LiSrCeCl6 in P-31c; DFT-HSE06; theoretical minimum direct band gap: 4.83 eV
C24H24N4O4Si in P-1; DFT-HSE06; theoretical minimum direct band gap: 4.07 eV; theoretical band gap including spin-orbit coupling: 4.06 eV
Cu2CdSiS4 in I-42m; DFT-HSE06; theoretical minimum direct band gap: 2.31 eV; theoretical band gap including spin-orbit coupling: 2.29 eV [measured: Cu2CdSiS4 (Pmn21): band gap = 2.52 eV (powder, UV/Vis/NIR diffuse reflectance); Cu2CdSiS4 (orthorhombic, Pmn21): band gap = 2.45 eV]
PaNBr in R-3m; DFT-HSE06; theoretical minimum direct band gap: 0.88 eV; theoretical band gap including spin-orbit coupling: 0.77 eV; theoretical direct band gap with SOC: 0.81 eV
BaSnAs2 in I-42d; r2SCAN+rVV10; theoretical minimum direct band gap: 0.73 eV; theoretical band gap including spin-orbit coupling: 0.62 eV
Cs2UOI5 in I4mm; DFT-HSE06; theoretical minimum direct band gap: 2.77 eV
TbOI in P4/nmm; DFT-HSE06 (remark: 4f levels left out); theoretical minimum direct band gap: 4.68 eV; theoretical band gap including spin-orbit coupling: 4.16 eV; theoretical direct band gap with SOC: 4.34 eV
BaSmTcN4 in P21/m; DFT-HSE06 (remark: 4f levels left out); theoretical minimum direct band gap: 2.73 eV
RbTl2TmI6 in R3; DFT-HSE06 (remark: 4f levels left out); theoretical minimum direct band gap: 4.08 eV
HoMnO3 in P63cm; DFT-HSE06 (remark: 4f levels left out); theoretical minimum direct band gap: 2.62 eV [measured: optical gap = 1.35 eV (powder, absorption edge)]
NiPdO3 in R-3; DFT-HSE06; theoretical minimum direct band gap: 2.92 eV
NaTl3Zn2F8 in P-3m1; DFT-HSE06; theoretical minimum direct band gap: 5.14 eV; theoretical band gap including spin-orbit coupling: 4.91 eV; theoretical direct band gap with SOC: 4.98 eV
SrCoSeO6 in C2; r2SCAN+U; theoretical minimum direct band gap: 1.61 eV
full-Heusler Sr2AuBi; r2SCAN+rVV10; theoretical minimum direct band gap: 0.76 eV; theoretical band gap including spin-orbit coupling: 0.42 eV
K2SnF6 in P42/mnm; DFT-HSE06; theoretical minimum direct band gap: 7.85 eV; theoretical band gap including spin-orbit coupling: 7.85 eV; theoretical direct band gap with SOC: 7.85 eV
KSn2VF8 in P-1; DFT-HSE06; theoretical minimum direct band gap: 3.55 eV; theoretical band gap including spin-orbit coupling: 3.45 eV
Al2GeCl8 in C2/m; DFT-HSE06; theoretical minimum direct band gap: 4.99 eV; theoretical band gap including spin-orbit coupling: 4.69 eV
BaCrSn2Cl8 in P-1; r2SCAN+U+rVV10; theoretical minimum direct band gap: 1.72 eV; theoretical band gap including spin-orbit coupling: 1.72 eV
La2SnCl2 in P-3m1; DFT-HSE06; theoretical minimum direct band gap: 1.06 eV; theoretical band gap including spin-orbit coupling: 0.58 eV; theoretical direct band gap with SOC: 1.03 eV
Magnéli phase V8O15; DFT-HSE06; theoretical minimum direct band gap: 1.03 eV
Ba2TmO3Cl in P4/nmm; DFT-HSE06 (remark: 4f levels left out); theoretical minimum direct band gap: 4.98 eV
BaSrBiAt in R3m; DFT-HSE06; theoretical minimum direct band gap: 1.40 eV; theoretical band gap including spin-orbit coupling: 0.85 eV; theoretical direct band gap with SOC: 0.85 eV
Li2Mg3Si2 in R3m; DFT-HSE06; theoretical minimum direct band gap: 1.15 eV; theoretical band gap including spin-orbit coupling: 0.37 eV
K2BaBiH in P4/mmm; DFT-HSE06; theoretical minimum direct band gap: 1.13 eV; theoretical band gap including spin-orbit coupling: 0.40 eV; theoretical direct band gap with SOC: 0.55 eV
ordered Cs1.5K0.5RuO4 in P-3m1; DFT-HSE06; theoretical minimum direct band gap: 2.67 eV
KGdMnS3 in Cmcm; DFT-HSE06; theoretical minimum direct band gap: 3.09 eV
AuSCl in P-1; DFT-HSE06; theoretical minimum direct band gap: 1.31 eV; theoretical band gap including spin-orbit coupling: 1.06 eV; theoretical direct band gap with SOC: 1.22 eV
C13H10N2O3 in P-1; DFT-HSE06; theoretical minimum direct band gap: 2.66 eV; theoretical band gap including spin-orbit coupling: 2.66 eV
SnP2O6F2 in P-3; GW (G0W0@r2SCAN); theoretical minimum direct band gap: 8.71 eV; quasiparticle weight at the valence band maximum: 0.81; Z factor at the conduction band edge: 0.86; theoretical band gap including spin-orbit coupling: 8.40 eV; theoretical direct band gap with SOC: 8.71 eV
C6H4AgNO2 in P21/c; DFT-HSE06; theoretical minimum direct band gap: 3.42 eV; theoretical band gap including spin-orbit coupling: 3.38 eV
Na3Mo(PO4)2 in P-3m1; r2SCAN+U; theoretical minimum direct band gap: 4.13 eV
AcUPu2O8 in Pmmm; DFT-HSE06; theoretical minimum direct band gap: 1.45 eV